Calculations on LaInAl2N4 (space group I-4) (on the lattice of YInAl2N4) with DFT-HSE06 yield a computed smallest direct gap of 2.640 eV. Calculations on indium arsenate (space group Cmcm) with M05-2X yield a computed smallest direct gap of 7.372 eV. With r2SCAN50, we obtain for chalcopyrite BeSiN2 (space group I-42d) a computed smallest direct gap of 7.876 eV. With DFT-HSE06, we obtain for Ca2SeTe (space group R3m) a computed smallest direct gap of 3.376 eV. Calculations on ordered MgS0.25Se0.75 (space group Pm-3m) (at 9 GPa) with DD-PBE0 yield a computed smallest direct gap of 3.100 eV. Calculations on BaMgAsF (space group P4/nmm) with DFT-HSE06 yield a computed smallest direct gap of 2.212 eV. Calculations on ordered Mg0.2Hg0.6Zn0.2S (space group R3m) with HSE12s+SOC yield a computed smallest direct gap of 1.157 eV and a hole mass (harmonic mean over directions) of 0.338 m_e. Calculations on Y5ScN6 (space group C2/m) with HISS yield a computed smallest direct gap of 2.164 eV. With DFT-PBEsol, we obtain for Rb2AgInBr4 (space group P2/m) a computed smallest direct gap of 2.597 eV. Calculations on Rb4SSe (space group P4/mmm) (on the lattice of K4SSe) with DD-RSH-CAM yield a computed smallest direct gap of 4.256 eV. Calculations on Si7C (space group P-4m2) (+1% biaxial strain in the (001) plane, other dimensions held) with M06-SX (remark: doubtful) yield a computed smallest direct gap of 0.277 eV. With DFT-HSE06, we obtain for Zn2GeSiBiSb3 (space group P1) a computed smallest direct gap of 0.446 eV. With SCAN0, we obtain for ordered Ga0.2Al0.8As (space group R3m) a computed smallest direct gap of 2.976 eV. With DFT-HSE06, we obtain for CsKRb2Li4Te4 (space group I4mm) a computed smallest direct gap of 3.123 eV. Calculations on cubic cadmium selenide (space group F-43m) (+1% biaxial strain in the (110) plane) with DFT-PBEsol yield a computed smallest direct gap of 0.398 eV. Measurements on unstrained CdSe (sphalerite, F-43m) find a band gap of 1.7 eV (300 K, direct). Calculations on Cd3Mg3S4Te2 (space group P3m1) with PBEsol+D3(BJ) yield a computed smallest direct gap of 0.544 eV. Calculations on AsSeCl (space group P3m1) (at 2 GPa) with SG4 yield a computed smallest direct gap of 1.060 eV. With r2SCAN0, we obtain for ordered Ag2ZnSiSe1.5S2.5 (space group P1) (+1.5% uniaxial strain along [100]) a computed smallest direct gap of 3.578 eV. With DFT-HSE06, we obtain for zinc-blende cadmium sulfide (space group F-43m) (+2% uniaxial strain along [001]) a computed smallest direct gap of 1.867 eV. In the lab, unstrained CdS (zincblende, F-43m) shows a band gap of 2.4 eV (300 K, direct). With DFT-r2SCAN, we obtain for PtSnSeS2 (space group C2/m) (-2.25% biaxial strain in the (010) plane) a computed smallest direct gap of 1.421 eV. Calculations on ordered Cd0.25Hg0.25Zn0.5S (space group R3m) with B1WC yield a computed smallest direct gap of 1.577 eV. Calculations on RbCu2VS4 (space group Ama2) (+4.5% shear strain between [100] and [010]) with GLLB-SC yield a computed smallest direct gap of 2.088 eV. Experiment gives unstrained RbCu2VS4 (Ama2) a band gap of 1.45 eV (optical measurement). Calculations on YAlN2 (space group P2/m) (on the lattice of ScAlN2) with HISS yield a computed smallest direct gap of 1.832 eV. Calculations on weberite-type La3TaO7 (space group Cmcm) (+1% uniaxial strain along [100], other dimensions held) with RS-DDH yield a computed smallest direct gap of 5.703 eV. In experiments on unstrained La3TaO7 (orthorhombic weberite, Cmcm), the band gap is 4.6 eV.